First-principles data

| Formula | Space group | System | Functional | Remark | Result | lab value |
|---|---|---|---|---|---|---|
| 2H-NbS2 | P63/mmc | +2% uniaxial strain along [11-20] | PBEsol+DMFT | - | calculated band gap 0.00 eV | unstrained NbS2 (2H, P63/mmc): band gap = 0 eV (a metal, no gap) |
| TlZnCdBO3Cl2 | #146 | 0.5 GPa | hybrid DFT (HSE06) | - | lattice constant a 5.103 Å; lattice constant c 27.61 Å; density 4.096 g/cm³; mean distance to the nearest neighbour 1.955 Å; mean distance from the Tl site to its 6 nearest neighbours 3.266 Å | - |
| β-CuCNS | #160 | -3% biaxial strain parallel to (10-10), zero out-of-plane strain | hybrid DFT (HSE06) | - | calculated band gap 3.38 eV | unstrained CuCNS (beta, hexagonal (rhombohedral), R3m): band gap = 3.6 eV (powder, UV-visible absorption) |
| WMo2IrO8 | P2/m | - | PET-MAD-S 1.6 (machine-learned potential) | without LO-TO splitting | top optical phonon 738 cm-1 | - |